Within PBE, lonsdaleite (carbon) is found to have a cell volume per atom of 6 Å^3/atom. Experiment gives it a volume of 5.56 Å³/atom (diffraction).
Within PBEsol, BC8 silicon (at 3 gigapascals) is found to have a cell volume per atom of 18 Å^3/atom. As measured, Si (Ia-3) at ambient pressure has a volume of 18.26 Å³/atom (diffraction).
HoCr₂BP in Cmcm was studied in PBE, where its cell volume per atom equals 14 Å^3/atom.
Within PBEsol, beta-HfMo2O8 in C2/c (-1% biaxial strain in the (001) plane) is found to have a cell volume per atom of 13 Å^3/atom.
Within PBE, SrSnS3 in R3m (at 1 GPa) is found to have a cell volume per atom of 24 Å^3/atom.
BiTeBr in P63mc was studied in r2SCAN+D3(BJ), where its cell volume per atom equals 35 Å^3/atom.
Within r²SCAN, perovskite potassium trifluorozincate is found to have a cell volume per atom of 13 Å^3/atom. As measured, KZnF3 (Pm-3m) has a volume of 13.29 Å³/atom (diffraction).
Within PET-OMat-S (machine-learned potential), Pd₅In₃ in Pbam (+0.5% isotropic strain within the (010) plane) is found to have a cell volume per atom of 17 Å^3/atom. In experiments on unstrained Pd5In3 (Pbam), the volume is 16.35 Å³/atom (diffraction).
Within PBE+U, V7TlO12 in C2/m is found to have a cell volume per atom of 11 Å^3/atom.
Within PBE, GeBiGaSe₄ in I4̄m2 (at 4 gigapascals) is found to have a cell volume per atom of 24 Å^3/atom.
Within GFN1-xTB (tight binding), corundum-type gallium(III) oxide (-0.5% isotropic strain within the (0001) plane) is found to have a cell volume per atom of 10 Å^3/atom. As measured, unstrained Ga2O3 (C2/m) has a volume of 10.44 Å³/atom (273 K, diffraction).
Within PBEsol, YSc₃InN₅ in Cm is found to have a cell volume per atom of 12 Å^3/atom.